Ni2Ga [#65]; PBEsol; crystallographic density Dx: 8.966 g/cc; mean NN distance: 2.373 Å; unit cell dimension a: 3.990 Å; b-axis lattice constant: 6.902 Å; unit-cell parameter c: 2.517 Å; average nearest-neighbor distance at the 11-coordinate Ni site: 2.516 Å
ZrTiN2 [P-6m2]; PBE; electronic density of states near the Fermi level (within about 0.2 eV): 0.288 states/eV per atom
Ir2PtNiSi4 [Pm], -2.4% biaxial strain in the (100) plane, other dimensions held; PET-OMAD-S (machine-learned potential); strain energy: 23.84 meV per atom; avg. in-plane stress (+ = tension): -12.18 GPa
TaWMo2Si8 [#119], +2% biaxial strain in the (001) plane; CHGNet 0.3.0 (machine-learned potential); cell volume per atom: 14 Å^3/atom
ordered Sn0.125Si0.375Ge0.5 [#156]; PBE; cell volume per atom: 24 Å^3/atom
RuNiSi [#216]; LDA; elastic stiffness c11: 237.1 GPa; elastic stiffness c12: 219.3 GPa; elastic stiffness c44: -4.42 GPa
MnSb2F12 [#2]; rev-vdW-DF2; formation energy: -2.3 eV/atom
TaNb3O8 [Pmmm]; PBE; cell volume per atom: 12 Å^3/atom
PtPdCo2 [#12]; PBEsol; cell volume per atom: 13 Å^3/atom
karelianite (V2O3), spins alternating (10-10) planes; r2SCAN; magnetization M: 0.0 μB/atom
fluorite CaF2, +1% biaxial strain in the (001) plane; PET-MAD-S 1.6+D3(BJ) (machine-learned potential); strain energy: 1.269 meV per atom; avg. in-plane stress (+ = tension): 1.585 GPa
CsCl-type LiHg [#221]; RPBE; electronic density of states near the Fermi level (within about 0.2 eV): 0.298 states/eV per atom; Fermi-surface average of vF: 11.83 10⁵ m/s
ordered BaZr0.5Ti0.5O3 [#25], at 3 GPa; HSE06; computed lowest direct bandgap: 4.283 eV
HfZrSe4, sheet; rSCAN; conduction band minimum below the vacuum level: 5.2 eV
NbHf3O8 [C222], +1.6% uniaxial strain along [100]; PET-MAD-S 1.6 (machine-learned potential); strain energy: 1.446 meV per atom; stress along the uniaxial loading direction (positive for tension): 2.122 GPa
W3VS5Se3 [#156]; LDA; electronic density of states near the Fermi level (within about 0.4 eV): 0.237 states/eV per atom; near-EF spin polarization: -5.22 %; highest spin moment of any atom: 0.515 μB
Ga5AlP3As3 [Pmm2], +2% uniaxial strain along [001], other dimensions held; PBE; harmonic mean of the directional hole effective masses: 0.161 m0
ordered PbHf0.5Ti0.5O3 [#99]; SevenNet-l3i5 (machine-learned potential) (remark: without LO-TO splitting); maximum zone-center phonon frequency (no LO-TO splitting): 763 cm-1
Pb2CdTe3 [#164]; MACE-MPA-0 (machine-learned potential); formation energy: -0.4 eV/atom
InSb [C2/m]; PET-OMAD-S (machine-learned potential); cell volume per atom: 26 Å^3/atom [experimental value: InSb (F-43m): volume 34.12 Å³/atom (diffraction)]
WC-type TaC [#187]; LDA; electronic density of states near the Fermi level (within about 0.2 eV): 0.780 states/eV per atom; Fermi-surface average of vF: 3.859 10⁵ m/s
YScNb2O8 [#1], -1.5% uniaxial strain along [010], other dimensions held; AM05; computed band gap: 2.7 eV
B1 ZnSe; rSCAN (remark: doubtful: it includes the strain energy of another functional's geometry); ΔE relative to the ZB phase: 339.7 meV per atom
Mo4S7Se [Pm], +2.25% uniaxial strain along [010]; PBE+D3(BJ); cell volume per atom: 18 Å^3/atom